Calculated properties

With DFT-r2SCAN, we obtain for Ta<sub>2</sub>Mo (space group C2/m, no. 12) a λ<sub>ep</sub> of 0.762 and an electron MFP at 300 K of 6.552 nm. With DFT-PBEsol, we obtain for CuAu-ordered GaAlN2 (space group P-4m2) (at 7.5 GPa) an average volume per atom of 10.6 Å³ per atom. With DFT-r2SCAN, we obtain for Li<sub>3</sub>MoO<sub>3</sub>F<sub>3</sub> (space group R3, no. 146) an average volume per atom of 10.2 Å³ per atom. Calculations on CsK<sub>3</sub>H<sub>4</sub> (space group I4/mmm, no. 139) (under biaxial strain of +0.8% in the (001) plane) with DFT-r2SCAN yield a lowest q = 0 optical phonon frequency ν<sub>opt</sub> (minus sign if imaginary) of 55.44 cm⁻¹, a one-third of the trace of the high-frequency dielectric tensor of 2.660, a polarization-averaged long-wavelength refractive index of 1.631 and a birefringence (n<sub>e</sub> − n<sub>o</sub>) of -0.009. Calculations on Ba<sub>3</sub>Ti<sub>2</sub>Se<sub>6</sub> (space group I4/mmm, no. 139) with DFT-r2SCAN (remark: doubtful; without LO-TO splitting) yield a top zone-centre optical mode of 284 cm⁻¹. Calculations on Ag<sub>2</sub>CdSnS<sub>3</sub>Se (space group Cm, no. 8) with optB86b-vdW (remark: doubtful: the gap is so narrow that the bands may be crossed or inverted) yield a computed minimum direct energy gap of 0.106 eV. Calculations on Sr<sub>4</sub>SiGeO<sub>8</sub> (space group F222, no. 22) with rigid-ion Morse (force field) yield a θ<sub>D</sub> from the mean sound velocity of 326.1 K. With r2SCAN+D3(BJ), we obtain for PoTeSe4 (space group P2/m) a lowest q = 0 optical phonon frequency ν<sub>opt</sub> (minus sign if imaginary) of 15.03 cm⁻¹. Calculations on Ca2AgInSe4 (space group I-42m) with M06-SX yield a computed energy band gap of 2.43 eV. With DFT-HSE06, we obtain for InGa<sub>3</sub>AlSb<sub>5</sub> (space group R3m, no. 160) a computed energy band gap of 0.46 eV. With DFT-r2SCAN, we obtain for Ca2MgS3 (space group P-3m1) (remark: without LO-TO splitting) a top zone-centre optical mode of 348 cm⁻¹. Calculations on LaAuGa<sub>2</sub> (space group R-3m, no. 166) (under biaxial strain of +3% in the (0001) plane) with WC yield a D(E) averaged from about 0.2 eV below to about 0.2 eV above E<sub>F</sub> of 0.467 states/eV per atom and a mean Fermi speed of 5.415 10⁵ m/s. Calculations on GeSi<sub>7</sub> (space group P-43m, no. 215) (uniaxial [111] strain of +1.2%) with DFT-HSE06 yield a computed minimum direct energy gap of 0.953 eV. With PBEsol+DMFT, we obtain for Zr<sub>2</sub>TiHfN<sub>4</sub> (space group P3m1, no. 156) a max. long-lived d moment (PM state) of 0.056 μ_B, a maximum short-time (τ = 0) d-shell moment of 1.394 μ_B and a QP mass enhancement of 1.042. With DFT-PBEsol, we obtain for SnCdS<sub>2</sub> (space group C2, no. 5) (at the lattice parameters of SnHgS<sub>2</sub>) an average nearest-neighbor distance of 2.577 angstrom and an average Cd-site bond length (4 nearest neighbors) of 2.567 angstrom. With mBEEF, we obtain for Li<sub>2</sub>SrS<sub>2</sub> (space group P-3m1, no. 164) (at the lattice parameters of Li<sub>2</sub>SrSe<sub>2</sub>) a computed energy band gap of 4.11 eV. With DFT-r2SCAN, we obtain for LaZrTaO6 (space group P42nm) a harmonic mean of the directional hole effective masses of 4.189 m₀. Calculations on Pd<sub>6</sub>Au<sub>2</sub>Mg<sub>3</sub>Cd (space group I4mm, no. 107) with DFT-HSE06 yield a D(E) averaged from about 0.4 eV below to about 0.4 eV above E<sub>F</sub> of 0.236 states/eV per atom. As measured, unstrained ZrO2 (P21/c) has a volume of 11.73 Å³/atom (298 K, diffraction). With DFT-r2SCAN, we obtain for anatase-type zirconia (under biaxial strain of +2.4% in the (110) plane) an average volume per atom of 14.6 Å³ per atom. Calculations on MgZr<sub>3</sub>Cu<sub>2</sub>NiAl<sub>2</sub> (space group Amm2, no. 38) with PET-OMat-S (machine-learned potential) yield a lowest q = 0 optical phonon frequency ν<sub>opt</sub> (minus sign if imaginary) of 113.5 cm⁻¹. Calculations on YInCu2O4 (space group R-3m) (1 + 1 superlattice) with DFT-PBEsol yield an E<sub>f</sub> of -1.79 eV atom⁻¹. Measurements on OsSe2 (Pa-3) find a formation enthalpy of -120.1 kJ/mol (298.15 K). With mBEEF, we obtain for pyrite-type osmium diselenide (remark: doubtful: it includes the strain energy of another functional's geometry) an E<sub>f</sub> of -0.06 eV atom⁻¹. With DFT-PBEsol, we obtain for NaAgS (space group P6<sub>3</sub>/mmc, no. 194) a bulk elastic modulus of 41 GPa. Calculations on SnSi<sub>2</sub> (space group Imma, no. 74) with DFT-PBEsol yield an average volume per atom of 24.0 Å³ per atom.